Calculations on cubic Zr-Cr-Mn compound ZrCr2Mn (space group F-43m) with optB88-vdW yield a softest optical mode frequency at q = 0 (negative if unstable) of 227.6 cm-1. With GW (G0W0@HSE06), we obtain for orthorhombic YScIn2N4 (yttrium scandium indium nitride) (space group Pmm2) a calculated bandgap of 2.53 eV. Calculations on orthorhombic Nb-Au compound NbAu5 (space group Cmmm) (-0.8% uniaxial deformation along [001]) with DFT-PBEsol (remark: without LO-TO splitting) yield a highest phonon wavenumber at q = 0 (without LO–TO splitting) of 171 cm-1. With HSE06+D3(BJ), we obtain for ZrP2O6F2 (space group P-3m1) (+1% biaxial strain in the (0001) plane) (remark: without LO-TO splitting) a highest phonon wavenumber at q = 0 (without LO–TO splitting) of 1165 cm-1. With AM05, we obtain for TiNiGe (space group Pnma) a cell volume per atom of 13.5 Å3/atom. With Stillinger-Weber (force field), we obtain for wurtzite ZnS (space group P63mc) (+2.25% uniaxial deformation along [1-100]) a cell volume per atom of 19.9 Å3/atom. When unstrained ZnS (P63mc) is measured, the volume is 19.81 Å³/atom (diffraction). With LDA (VWN), we obtain for tetragonal Y2S (yttrium sulfide) (space group P4/nmm) (at the lattice parameters of Sc2S) a density of electronic states g(E) within roughly 0.2 eV on either side of the Fermi level of 0.762 states/eV per atom. With DFT-r2SCAN, we obtain for monoclinic KH2N (space group Cm) a cell volume per atom of 13.6 Å3/atom. In experiments on KH2N (P21/m), the volume is 13.86 Å³/atom (diffraction). Calculations on tetragonal Ti-Cu-Pb compound Ti2CuPb (space group P4/mmm) with AM05 yield a density of electronic states g(E) within roughly 0.2 eV on either side of the Fermi level of 1.058 states/eV per atom and a mean Fermi velocity ⟨v_F⟩ of 2.940 10⁵ m/s. With DFT-r2SCAN, we obtain for trigonal BaLuCu2Ge2 (barium lutetium copper germanide) (space group P-3m1) a formation energy of -0.60 eV/atom. With DFT (LDA), we obtain for monoclinic Ba4FeCoO6 (barium iron cobalt oxide) (space group C2/m) a calculated bandgap of 0.00 eV. With PET-OMat-S+D3(BJ) (machine-learned potential), we obtain for Cd4Zn3S5Te2 (space group R3m) (remark: without LO-TO splitting) a highest phonon wavenumber at q = 0 (without LO–TO splitting) of 321 cm-1. With DFT-PBEsol, we obtain for trigonal MgCd2Zn3Se6 (magnesium cadmium zinc selenide) (space group P3m1) a θ_D^el of 225.4 K. Calculations on orthorhombic YZn2AlSi (yttrium zinc aluminum silicide) (space group Imm2) with optB86b-vdW yield a formation energy of -0.41 eV/atom. With SevenNet-l3i5 (machine-learned potential), we obtain for orthorhombic Y-Co-Al compound YCoAl2 (space group Cmcm) a formation energy of -0.58 eV/atom. With DFT-HSE06, we obtain for tetragonal CsRbMg2P2 (cesium rubidium magnesium phosphide) (space group P4mm) a calculated direct band gap of 2.307 eV. With LDA+U, we obtain for CdI2-type NiO2 (+3% shear, axes [11-20] and [0001]) (remark: doubtful: it relaxed to a cell whose proportions differ from the given one's by over 8%) a calculated direct band gap of 1.268 eV. Calculations on monoclinic Hf6Al3C2N (space group C2/m) with DFT-PBEsol yield a density of electronic states g(E) within roughly 0.4 eV on either side of the Fermi level of 0.320 states/eV per atom, a polycrystalline shear modulus in the Voigt-Reuss-Hill approximation of 86.25 GPa, a polycrystalline Young's modulus (Hill) of 215.7 GPa, a maximum phonon frequency at Γ (simulation cell) of 645.6 cm-1, a mixing energy relative to Hf2AlN and Hf2AlC in the R-3m structure of -15.73 meV per atom and a Poisson's ratio from the Hill-averaged bulk and shear moduli of 0.251. Calculations on Sc2Ga2AlN5 (space group R3m) with DFT-r2SCAN yield a cell volume per atom of 10.0 Å3/atom. With WC, we obtain for tetragonal Cu2InGaTe4 (copper indium gallium telluride) (space group I-42m) ((001) in-plane biaxial strain of +1.5%) a cell volume per atom of 28.7 Å3/atom. Calculations on orthorhombic LaY2C3O9F3 (space group Amm2) with DFT-r2SCAN yield an average distance from Y to its 11 nearest neighbors of 2.530 angstrom. With OFR2, we obtain for cubic Ca8N4Se (space group F-43m) (remark: doubtful: it includes the strain energy of another functional's geometry) a formation energy of -1.02 eV/atom. With DFT-r2SCAN, we obtain for monoclinic Ni-Hf compound NiHf (space group P21/m) a density of electronic states g(E) within roughly 0.2 eV on either side of the Fermi level of 0.561 states/eV per atom and a mean Fermi velocity ⟨v_F⟩ of 3.366 10⁵ m/s. With HISS+SOC, we obtain for cubic PoO2 (space group Fm-3m) ((001) in-plane biaxial strain of +3%) a calculated direct band gap of 3.718 eV, an E_strain of 30.68 meV per atom and a mean in-plane stress σ_∥ (positive = tensile) of 11.95 GPa.